Simulation summary

## InTiCN (P4/mmm)
PW91 results
density of states within about 0.2 eV of the Fermi level: 0.326 states/eV per atom
mean Fermi velocity: 5.138 10⁵ m/s

## HfPtSe2Te2 (P2/m)
DFT-PBEsol results
remark: doubtful
density of states within about 0.2 eV of the Fermi level: 0.310 states/eV per atom

## TiNb2N3 (I4/mmm), constrained to the HfNb2N3 lattice
DFT (LDA) results
density of states within about 0.2 eV of the Fermi level: 0.556 states/eV per atom

## TiS2 (P-3m1)
DFT (LDA) results
density of states within about 0.2 eV of the Fermi level: 0.209 states/eV per atom
mean Fermi velocity: 3.545 10⁵ m/s

## Nb3MoO6 (R3), -0.5% isotropic strain within the (0001) plane
DFT-r2SCAN results
density of states within about 0.2 eV of the Fermi level: 0.641 states/eV per atom
energy relative to the unstrained cell: 0.639 meV/atom
mean in-plane stress, positive in tension: -1.715 GPa

## NbVAsP (Imm2)
vdW-DF-cx results
density of states within about 0.2 eV of the Fermi level: 0.329 states/eV per atom
mean Fermi velocity: 2.541 10⁵ m/s

## Ba2FeNbO6 (P4/mmm), +3.6% shear strain between [100] and [001]
DFT-PBE results
density of states within about 0.2 eV of the Fermi level: 0.247 states/eV per atom
spin polarisation near the Fermi level: -49.46 %
largest spin moment on one atom: 3.534 μB
energy relative to the unstrained cell: 4.723 meV/atom
shear stress: 3.074 GPa

## MoFeAl6 (C2/m)
DFT-PBE results
density of states within about 0.2 eV of the Fermi level: 0.520 states/eV per atom

## NbMo (Cmm2)
DFT-PBEsol results
density of states within about 0.2 eV of the Fermi level: 0.645 states/eV per atom

## TiCo (Pm-3m)
DFT-PBEsol results
remark: doubtful
density of states within about 0.2 eV of the Fermi level: 1.390 states/eV per atom
mean Fermi velocity: 3.117 10⁵ m/s

## SnMoS2Se2 (R3m)
PBE+D3(BJ) results
density of states within about 0.2 eV of the Fermi level: 0.264 states/eV per atom

## Pb2TiBiO6 (Fm-3m), P = 4 GPa
revPBE results
density of states within about 0.2 eV of the Fermi level: 0.199 states/eV per atom

## CuTaSe3 (Amm2)
DFT-r2SCAN results
density of states within about 0.2 eV of the Fermi level: 0.456 states/eV per atom

## BaTaO3 (Pm-3m), -3% biaxial strain parallel to (001), zero out-of-plane strain
WC results
density of states within about 0.2 eV of the Fermi level: 0.211 states/eV per atom

## Pd3Fe (R-3m)
optB86b-vdW results
density of states within about 0.2 eV of the Fermi level: 0.979 states/eV per atom
mean Fermi velocity: 3.640 10⁵ m/s
spin polarisation near the Fermi level: -24.28 %
largest spin moment on one atom: 2.955 μB
experimental value: Pd3Fe (ordered AuCu3 type, Pm-3m): ordered moment 2.73 μB (for Fe)

## Fe2PtPd (Cmmm), P = 8 GPa
DFT-PBEsol results
density of states within about 0.2 eV of the Fermi level: 0.618 states/eV per atom
mean Fermi velocity: 4.485 10⁵ m/s
spin polarisation near the Fermi level: -39.86 %
largest spin moment on one atom: 2.783 μB

## W3Re (P2/m), +1% isotropic strain within the (001) plane
DFT-PBEsol results
density of states within about 0.2 eV of the Fermi level: 0.723 states/eV per atom
mean Fermi velocity: 6.012 10⁵ m/s
energy relative to the unstrained cell: 5.054 meV/atom
mean in-plane stress, positive in tension: 5.509 GPa

## ordered Si0.5Ge0.125Sn0.375 (Cm), [100] axis strained by +2%, remaining dimensions unchanged
vdW-DF-cx results
density of states within about 0.2 eV of the Fermi level: 0.032 states/eV per atom

## TiSiTe, ultrathin sheet
DFT (LDA) results
density of states within about 0.2 eV of the Fermi level: 0.403 states/eV per atom

## L12 Fe3Au
DFT-PBE results
density of states within about 0.2 eV of the Fermi level: 1.089 states/eV per atom
spin polarisation near the Fermi level: -72.00 %
shear modulus (Hill average): 43.98 GPa
Young's modulus (Hill average): 119.4 GPa
elastic constant C11: 156.5 GPa
elastic constant C12: 130.3 GPa

## MgTl2As2 (R-3m)
DFT-PBE results
density of states within about 0.2 eV of the Fermi level: 0.336 states/eV per atom
shear modulus (Hill average): 10.17 GPa
Young's modulus (Hill average): 27.65 GPa
elastic constant C11: 52.59 GPa
elastic constant C12: 21.76 GPa
elastic constant C13: 21.13 GPa

## zinc-blende TaC
DFT-r2SCAN results
density of states within about 0.2 eV of the Fermi level: 0.324 states/eV per atom
mean Fermi velocity: 7.499 10⁵ m/s

## CaFe2ZrO6 (R32), constrained to the CaAl2ZrO6 lattice
DFT-PBEsol results
density of states within about 0.2 eV of the Fermi level: 0.564 states/eV per atom
spin polarisation near the Fermi level: -47.34 %
largest spin moment on one atom: 2.216 μB

## rhombohedral Bi (R-3m)
PBE+D3(BJ) results
remark: doubtful
density of states within about 0.2 eV of the Fermi level: 0.068 states/eV per atom

## Ge3C2 (Imm2), P = 16 GPa
optB86b-vdW results
density of states within about 0.2 eV of the Fermi level: 0.124 states/eV per atom

## CuZn3O4 (Cm)
DFT-r2SCAN results
density of states within about 0.2 eV of the Fermi level: 0.514 states/eV per atom

## B2 RuAl
DFT-PBE results
density of states within about 0.2 eV of the Fermi level: 0.813 states/eV per atom
mean Fermi velocity: 5.455 10⁵ m/s
Drude plasma energy (mean over directions): 7.648 eV
resistivity times mean free path, ρλ (mean over directions): 5.698 10⁻¹⁶ Ω m²

## PtNiAl3 (P3m1), P = 16 GPa
DFT-r2SCAN results
density of states within about 0.2 eV of the Fermi level: 0.179 states/eV per atom

## Bi2FeAlO6 (C2/m), P = 8 GPa
PBE+U results
remark: doubtful: the result may owe much to the strain of another method's geometry
density of states within about 0.2 eV of the Fermi level: 0.041 states/eV per atom
spin polarisation near the Fermi level: 28.48 %
largest spin moment on one atom: 4.197 μB

## HfMo3N4 (P4/mmm)
DFT (LDA) results
density of states within about 0.2 eV of the Fermi level: 0.636 states/eV per atom

## MoSiC2 (P6_3mc), +2% isotropic strain within the (0001) plane
DFT-PBEsol results
remark: doubtful
density of states within about 0.2 eV of the Fermi level: 0.346 states/eV per atom

## SrRuSe3 (Pm-3m)
DFT (LDA) results
density of states within about 0.2 eV of the Fermi level: 1.848 states/eV per atom